First-principles data

| compound | space group | case | functional | remark | result | measured |
|---|---|---|---|---|---|---|
| tetragonal KGaF4 | No. 119 | - | DFT-LDA | - | directional harmonic mean hole mass ⟨1/m_h*⟩⁻¹ 3.373 m_0; VRH shear modulus G 13.26 GPa; Young's modulus (Voigt–Reuss–Hill average) 35.59 GPa; C11 53.36 GPa; C12 43.43 GPa | - |
| MgZnO2 | P-6m2 | +1.6% uniaxial strain along [0001] | GGA-PBEsol | - | strain energy per atom 1.284 meV atom⁻¹; uniaxial stress σ (positive in tension) 2.387 GPa | - |
| hexagonal MoWN2 | No. 187 | P-6m2 order with 8% unlike pairs | GGA-PBEsol | - | DOS within ~0.4 eV of E_F 0.541 states/eV per atom | - |
| AgGaC | F-43m | - | BLYP | - | ΔE_f 1.1 eV atom⁻¹ | - |
| monoclinic Hf3ZrS8 | No. 12 | +2% uniaxial strain along [001] | PBE+D3(BJ) | doubtful | electron effective mass m* 0.56 m_0 | - |
| hexagonal Ta2VN3 | No. 174 | +1.6% uniaxial strain along [1-100] | GGA-PBEsol | - | ⟨ε_⊥⟩ -0.418 % | - |
| tetragonal InPS4 | No. 82 | at 1 GPa | GGA-PBE | - | V/N 25 A^3/atom | InPS4 (I-4) at ambient pressure: volume = 23.87 Å³/atom (diffraction) |
| monoclinic FeCoB2 | No. 11 | -1.6% biaxial strain in the (001) plane | GGA-PBE | - | calculated band gap 0.0 eV | - |
| rutile GeO2 | - | +2.4% biaxial strain in the (001) plane | GW (G0W0@PBE) | - | calculated band gap 3.4 eV | unstrained GeO2 (rutile, P42/mnm): band gap = 4.68 eV (10 K, optical absorption) |
| monoclinic YScInN3 | No. 12 | - | PET-MAD-S 1.6 (machine-learned potential) | - | VRH shear modulus G 112.3 GPa; Young's modulus (Voigt–Reuss–Hill average) 277.2 GPa; Hill-averaged Poisson ratio 0.234; longitudinal sound speed in the polycrystalline material 7.200 km/s; shear sound speed (polycrystalline) 4.241 km/s; Debye temperature derived from elastic moduli 596.8 K | - |
| BiScAl2O6 | P21/c | - | SevenNet-0+D3(BJ) (machine-learned potential) | - | V/N 12 A^3/atom | - |
| hexagonal NiCuIn | No. 194 | - | GGA-PBE | - | a-axis lattice constant 4.364 Å; lattice parameter c 5.364 Å; mass per unit volume 8.901 g cm⁻³; mean NN distance 2.573 Å | - |
| InScO3 | P3m1 | -1.2% biaxial strain in the (11-20) plane | HSE | - | calculated E_g^dir 3.702 eV | - |
| tetragonal As2S2Te | No. 109 | on the lattice of Ga2S2Te | vdW-DF2 | - | DOS within ~0.2 eV of E_F 0.373 states/eV per atom | - |
| eta-AuSn4 | No. 68 | -0.5% biaxial strain in the (001) plane | revTPSS | - | calculated band gap 0.0 eV | - |
| c-ZrO2 | - | - | GGA-PBEsol | - | C44 66.52 GPa; Hill-averaged Poisson ratio 0.311; longitudinal sound speed in the polycrystalline material 7.989 km/s; shear sound speed (polycrystalline) 4.187 km/s; Debye temperature derived from elastic moduli 630.0 K | C44 = 60 GPa (cubic, single crystal), Poisson's ratio = 0.31 (cubic, 298 K); ZrO2 (phase not stated): longitudinal speed of sound = 7020 m/s (ceramic, sample density 5.70 g/cm3), transverse speed of sound = 3660 m/s, or 3.66 km/s (ceramic, sample density 5.70 g/cm3) |
| tetragonal WNi | No. 123 | +1.6% biaxial strain in the (001) plane, other dimensions held | GGA-PBEsol | - | lowest optical-branch frequency at the BZ center (negative for an imaginary mode) 163.2 cm-1 | - |
| orthorhombic Al3PAs2 | No. 44 | - | PET-OMat-S (machine-learned potential) | - | ΔE_f -0.5 eV atom⁻¹ | - |
| orthorhombic Co3Ni2Si10 | No. 71 | -1% biaxial strain in the (100) plane | GGA-PBE | - | d_max from Si to its first coordination shell 2.699 Å; perpendicular strain ε_⊥ along the (100) normal 0.777 % | - |
| Hg2Mn3VO8 | P-1 | - | r²SCAN | - | maximum site-projected spin moment 4.420 Bohr magnetons | - |
| ScNbP2I2 | Pm | - | PET-OMAD-S+D3(BJ) (machine-learned potential) | - | V/N 25 A^3/atom | - |
| Na3Y3Se5S | Cm | at 1 GPa | PBE0@PBE | - | calculated E_g^dir 4.051 eV | - |
| cubic SrZrO3 | - | at 3 GPa | revPBE | - | calculated band gap 3.5 eV | - |
| tetragonal NbAs | No. 109 | on the lattice of NbP | PET-MAD-S 1.6 (machine-learned potential) | - | C44 112.6 GPa; Hill-averaged Poisson ratio 0.290; longitudinal sound speed in the polycrystalline material 6.599 km/s; shear sound speed (polycrystalline) 3.591 km/s; Debye temperature derived from elastic moduli 473.5 K | unstrained NbAs (Weyl semimetal phase, I41md): Debye temperature = 450 K (single crystal, calorimetric, thermal relaxation calorimetry) |
| monoclinic ZrPtS4 | No. 10 | - | DFT-LDA | - | electron effective mass m* 0.47 m_0 | - |
| alpha-SnS | - | +1.5% biaxial strain in the (100) plane | rev-vdW-DF2 | - | d_max from Sn to its first coordination shell 2.702 Å; perpendicular strain ε_⊥ along the (100) normal -0.831 % | - |
| trigonal CrTiMoN3 | No. 156 | - | r²SCAN | - | DOS within ~0.2 eV of E_F 0.424 states/eV per atom; spin polarization near the Fermi level -23.71 %; maximum site-projected spin moment 2.634 Bohr magnetons | - |
| tetragonal TlLiI2 | No. 123 | - | DFT-LDA | - | V/N 31 A^3/atom | - |
| MgZnSi2O6 | R3 | - | MACE-MPA-0+D3(BJ) (machine-learned potential) | - | lowest optical-branch frequency at the BZ center (negative for an imaginary mode) 150.6 cm-1 | - |
| monoclinic VHfNbO6 | No. 8 | - | PET-OMat-S (machine-learned potential) | - | lowest optical-branch frequency at the BZ center (negative for an imaginary mode) -89.48 cm-1 | - |
| monoclinic InSc3O6 | No. 8 | +3.6% biaxial strain in the (010) plane | GGA-PBE | - | d_max from O to its first coordination shell 2.444 Å; perpendicular strain ε_⊥ along the (010) normal -1.889 % | - |
| monoclinic HfGe2Si3N8 | No. 6 | -0.8% biaxial strain in the (100) plane | r²SCAN | doubtful | directional harmonic mean hole mass ⟨1/m_h*⟩⁻¹ 1.366 m_0 | - |